First-principles data

C2PdRb2 [P-3m1, trigonal], lattice parameters set to K2PdC2 values | DFT-PBE | theoretical band-gap energy: 1.70 eV [observed: C2PdRb2 (P-3m1): optical gap = 2.77 eV (at the absorption edge's inflection point, at an unstated temperature, by diffuse reflectance, on a powder)]
GeHfNi [F-43m, cubic] | DFT-PBE | elastic stiffness c44: 86.87 GPa | νH: 0.257 | vL (polycrystal): 4.993 km/s | transverse sound velocity vt of the polycrystalline aggregate: 2.857 km/s | Debye temperature from elastic constants: 369.2 K
ClCs4F3 [Pm-3m, cubic] | PET-OMAD-S (machine-learned potential) | Debye temperature from elastic constants: 160.3 K
bcc Li | DFT (r2SCAN) | atomic volume: 21.0 A^3/atom [observed: volume = 21.05 Å³/atom (20 K, diffraction)]
ordered Cd0.5Zn0.5S [R3m, rhombohedral] | DFT-PBEsol | arithmetic mean of the Voigt and Reuss shear moduli: 23.44 GPa | Hill-averaged Young's modulus: 63.13 GPa | elastic stiffness c11: 102.5 GPa | elastic stiffness c12: 49.61 GPa | elastic stiffness c13: 47.78 GPa
MoNTi [P3m1, trigonal], lattice parameters set to TiMoC values | DFT-PBE | average DOS within approximately ±0.2 eV of the Fermi level: 0.463 states/eV per atom | mean carrier speed at the Fermi energy: 4.588 10⁵ m/s
GeHf2 [I4/mcm, tetragonal], biaxial ε∥ = -2.4%, (001) plane | DFT-PBE | energy relative to the unstrained structure: 21.41 meV atom⁻¹ | average in-plane stress (tensile positive): -7.206 GPa
C2HfSi [P-4m2, tetragonal], -1% [100] uniaxial strain | DFT (LDA) | atomic volume: 12.7 A^3/atom
MoNb3 [Fm-3m, cubic] | DFT-PBEsol | bulk modulus B: 207 GPa [observed: Nb0.75Mo0.25 (alloy, Im-3m): bulk modulus = 188.8 GPa (298 K, ultrasonic pulse superposition)]
MoTaW2 [P4/mmm, tetragonal] | DFT (r2SCAN) | product of resistivity and electron mean free path in the ab plane: 10.74 10⁻¹⁶ Ω m² | c-axis resistivity scaling figure of merit (ρ0λ): 10.13 10⁻¹⁶ Ω m² | νH: 0.306 | vL (polycrystal): 5.198 km/s | transverse sound velocity vt of the polycrystalline aggregate: 2.750 km/s | Debye temperature from elastic constants: 361.2 K
oldhamite (CaS) | DFT-PBEsol | atomic volume: 22.4 A^3/atom [observed: volume = 23.03 Å³/atom (diffraction)]
Cs3NaCl4 [Pm-3m] | r2SCAN+D3(BJ) (remark: doubtful: it includes the strain energy of another functional's geometry) | mixing energy relative to NaCl and CsCl in the Fm-3m structure: 114.2 meV atom⁻¹
antifluorite Na2Se [Fm-3m, cubic] | DFT-PBEsol | arithmetic mean of the Voigt and Reuss shear moduli: 15.53 GPa | Hill-averaged Young's modulus: 38.71 GPa | elastic stiffness c11: 46.30 GPa | elastic stiffness c12: 15.05 GPa | elastic stiffness c44: 15.46 GPa
Ca4O3Se [Pm-3m, cubic] | DFT (LDA) | direction-averaged hole mass mh (harmonic mean): 0.508 mₑ | arithmetic mean of the Voigt and Reuss shear moduli: 62.94 GPa | Hill-averaged Young's modulus: 153.4 GPa | max. Γ phonon freq. (computed cell): 430.0 cm⁻¹ | νH: 0.219 | vL (polycrystal): 6.933 km/s
N2VW [Imm2, orthorhombic] | PET-OMat-S (machine-learned potential) (remark: without LO-TO splitting) | ω_max(Γ): 655 cm⁻¹
half-Heusler GePdTi | DFT-PBEsol | lowest optical-branch frequency at the BZ center (negative for an imaginary mode): 208.0 cm⁻¹ | Tr(κL)/3 at 300 K: 28.70 W m-1 K-1 | average κL at 300 K (isotopically pure): 30.56 W m-1 K-1 | mean high-frequency relative permittivity: 21.58 | polarization-averaged long-wavelength refractive index: 4.646 | birefringence Δn (ne − no): 0.000
Ir2Sb [Fm-3m, cubic] | DFT (r2SCAN) (remark: without LO-TO splitting) | ω_max(Γ): 227 cm⁻¹
CN2NbW2 [P-6m2, hexagonal] | DFT-PBEsol | atomic volume: 10.3 A^3/atom
NaTl-type LiZn [Fd-3m] | DFT-PBEsol | resistivity ρ at 300 K: 7.3 μΩ cm
LiAg7 [Fm-3m] | DFT-PBE | formation energy per atom: -0.08 eV atom⁻¹
Cu2La [P6/mmm, hexagonal], at 2.5 GPa | DFT-PBEsol | product of resistivity and electron mean free path in the ab plane: 9.304 10⁻¹⁶ Ω m² | c-axis resistivity scaling figure of merit (ρ0λ): 15.38 10⁻¹⁶ Ω m²
wurtzite AgBr | GFN1-xTB (tight binding) | theoretical minimum direct band gap: 2.614 eV [observed: AgBr (phase not stated): smallest direct gap = 4.44 eV (4.2 K, exciton peak plus binding energy, optical absorption)]
vacancy-ordered double perovskite Cs2I6Te, at 1.5 GPa | DFT (r2SCAN) | atomic volume: 42.3 A^3/atom
LuNi2 Laves phase | DFT (r2SCAN) | bulk modulus B: 143 GPa
ordered ZnSe0.5Te0.5 [P-4m2, tetragonal], (001) in-plane biaxial strain of -3.6%, no out-of-plane cell relaxation | PBE0@PBE | theoretical band-gap energy: 2.74 eV [observed: unstrained ZnSe0.5Te0.5 (alloy, F-43m): band gap = 2.3 eV]
rock-salt INa, at 2 GPa | DFT (LDA) | electron band mass: 0.24 mₑ
tetragonal O3PbTi, at 10 GPa | WC | direction-averaged hole mass mh (harmonic mean): 0.413 mₑ
SiC [Cmmm], +2.25% shear strain between [010] and [100] | GFN1-xTB (tight binding) | energy relative to the unstrained structure: 0.321 meV atom⁻¹ | shear stress σs: 0.303 GPa
RbYS2 [R-3m], +1.6% biaxial strain in the (0001) plane | DFT-PBEsol | bulk modulus B: 43 GPa
Cu | DFT (r2SCAN) | atomic volume: 11.4 A^3/atom [observed: volume = 11.81 Å³/atom (diffraction)]
rhombohedral KNbO3 | PET-OMAD-S (machine-learned potential) | bulk modulus B: 123 GPa [observed: KNbO3 (orthorhombic, Amm2): bulk modulus = 143 GPa (300 K, isothermal, Murnaghan fit to 12 GPa, high-pressure X-ray diffraction)]
Pt3Zr [P63/mmc, hexagonal] | DFT-PBE (remark: doubtful: it includes the strain energy of another functional's geometry) | formation energy per atom: -1.02 eV atom⁻¹